First-principles data

InGaO₃ II, uniaxially strained by -1.5% along [112̄0]; HSE06; calculated Eg: 3.31 eV; vs expt.: unstrained InGaO3 (β-Ga2O3 type, C2/m): band gap = 3.3 eV (approximate)
La3Tl3S3Te2Se (Cm); r²SCAN+SOC; mean atomic volume: 32.8 Å^3/atom
zirconium dialuminide (P6/mmm, No. 191); HSEsol; mean atomic volume: 17.6 Å^3/atom
CaLa₃ (P6̄m2, No. 187); r2SCAN; mean atomic volume: 39.1 Å^3/atom
orthorhombic dicadmium stannate, +2.25% strain along [001], no Poisson relaxation; HSE06; calculated smallest valence-to-conduction band gap at the same k-point: 2.019 eV
InGaAl₄P₂Bi₄ (Cm, No. 8); PET-OMat-S (machine-learned potential); frequency of the lowest Γ-point optical mode (negative values denote imaginary frequencies): 37.09 cm⁻¹
TaBrCl (P3m1, No. 156); HSE06+D3(BJ) (remark: doubtful: the cells may be in different spin or electronic states, so their differences needn't come from the stated change); mean atomic volume: 19.5 Å^3/atom
YAuTe₂ (R3̄m, No. 166); r2SCAN; calculated smallest valence-to-conduction band gap at the same k-point: 1.732 eV
PdAuPtSn₂ (P3m1, No. 156); MS1; near-Fermi-level density of states (DOS, window half-width ≈ 0.2 eV): 0.347 states/eV per atom
tetrapalladium sulfide (P4̄2₁c, No. 114); HSE06; mean atomic volume: 14.8 Å^3/atom
HfZrTiO₆ (P3m1, No. 156); r²SCAN+D3(BJ); orientationally averaged effective hole mass (harmonic average): 3.351 m0
scheelite-type lutetium vanadate (I4₁/a, No. 88), under an applied pressure of 5 GPa; HSE06; calculated smallest valence-to-conduction band gap at the same k-point: 4.349 eV; vs expt.: LuVO4 (I41/amd) at ambient pressure: band gap = 3.79 eV (normal-incidence reflectance maximum)
Zr₂CuSn (P4/mmm, No. 123); PBEsol; B0: 117 GPa
InAl₂N₂P (Cm, No. 8); PBEsol; mean atomic volume: 15.2 Å^3/atom
CdRhNiSn (F4̄3m, No. 216); PBEsol; B0: 159 GPa
Sr₂AlSbO₆ (I4/m, No. 87); PBEsol; formation energy from the elements: -2.61 eV atom⁻¹